Calculated properties

[r2SCAN+D3(BJ)] In2SeS in R3m, No. 160, freestanding sheet, 4L (remark: doubtful): ionization energy = 5.64 eV
[PBE+D3(BJ)] VS2 in P-3m1, No. 164, freestanding sheet, 1 ML: cleavage energy Ecl = 0.62 J m⁻²
[GGA-PBEsol] sillimanite (Al2SiO5) in Pnma, No. 62: a-axis lattice constant = 7.694 Å, b = 5.790 Å, c = 7.518 Å; vs experiment: a = 7.488, b = 7.681 Å (sillimanite, single crystal, 298 K, Pbnm setting, single-crystal X-ray diffraction, on the paper's own axes)
[vdW-DF2] TiGeO4 (010) surface in Cmmm, No. 65, 16.3 Å slab (remark: doubtful: it includes the strain energy of another functional's geometry): surface energy σ = 0.97 J m⁻²
[LDA] Ge7Si in P3m1, No. 156, neutral vacant germanium site (Va(Ge)) (site 4 of 7), 32-atom host supercell, Si-rich regime (remark: doubtful: it includes the strain energy of another functional's geometry): defect formation enthalpy ΔHf = 2.66 eV
[vdW-DF] GeSb2Se4 in R3m, No. 160, neutral vacant selenium site (Va(Se)) (next to 6 Sb), 28-atom supercell, elemental reference states (remark: doubtful: it includes the strain energy of another functional's geometry): defect formation enthalpy ΔHf = 1.27 eV
[LDA] C40 NbSi2 in P6222, No. 180 (remark: doubtful: it includes the strain energy of another functional's geometry): formation energy per atom = -0.63 eV/atom; vs experiment: formation enthalpy -138.2 kJ/mol
[HSE06@PBE] As2Te3, neutral tellurium on the arsenic site (Te(As)) in a sheet, 30-atom host supercell (remark: doubtful): ionization energy = 4.81 eV